Q: What does PBE give for In substituting for Ge in LaAl2Ge2 (P-3m1) (1 in 12)?
A: The electronic density of states near the Fermi level (within about 0.4 eV) is 0.365 states/eV per atom.

Q: What does r²SCAN+D4 give for a neutral Cd vacancy (V_Cd) in spinel CdIn2O4 (Fd-3m, #227) (supercell size: 28 atoms)?
A: The net spin magnetization integrated over the cell is 2 Bohr magnetons and the maximum local spin moment is 0.422 Bohr magnetons.

Task: estimate the r2SCAN result for CoNiAl2 (Pmma, #51).
Answer: electronic density of states near the Fermi level (within about 0.2 eV) 0.529 states/eV per atom

Task: estimate the PBEsol result for B2 TmZn.
Answer: net spin moment 0.67 μB/atom

Q: What does LDA give for a substitutional Li impurity at the Pt site (Li_Pt) (4-fold site) in jacutingaite (Pt2HgSe3) (1 out of 12)?
A: The electronic density of states near the Fermi level (within about 0.4 eV) is 0.253 states/eV per atom.

Task: estimate the PBE result for NbAs (P-6m2, #187).
Answer: electronic density of states near the Fermi level (within about 0.4 eV) 0.294 states/eV per atom

Q: What does PBE give for AlInO3 (R32, #155)?
A: The average electron effective mass is 0.27 m_0.

Q: What does PET-MAD-S 1.6 (machine-learned potential) give for zinc blende AlP (F-43m, #216)?
A: The E_form is -0.74 eV atom⁻¹.
As measured, it has a formation enthalpy of -164.5 kJ/mol (298 K, relative to white phosphorus).

Q: What does PET-OMat-S+D3(BJ) (machine-learned potential) give for ordered TiNCl0.5Br0.5 (R3m, #160)?
A: The Voigt–Reuss–Hill shear modulus is 16.57 GPa, the Hill Young's modulus EH is 44.99 GPa, the C11 is 163.1 GPa, the C12 is 69.11 GPa, the C13 is 16.14 GPa and the C33 is 49.60 GPa.

Q: What does revPBE give for TiV3O8 (Cmmm, #65)?
A: The electronic density of states near the Fermi level (within about 0.4 eV) is 0.444 states/eV per atom, the spin polarization ratio near the Fermi energy is 92.66 % and the maximum local spin moment is 0.996 Bohr magnetons.

Q: What does LDA give for the (110) facet of zinc blende ZnS (15.4-Å-thick slab)?
A: The ionisation energy is 6.23 eV.
Measurements on it find an ionisation energy of 7.5 eV ((110) face, photoemission).

Task: estimate the r2SCAN result for a substitutional Ga impurity at the Pb site (Ga_Pb) in Ag5Pb2O6 (P-31m, #162) (1 out of 4).
Answer: electronic density of states near the Fermi level (within about 0.4 eV) 0.062 states/eV per atom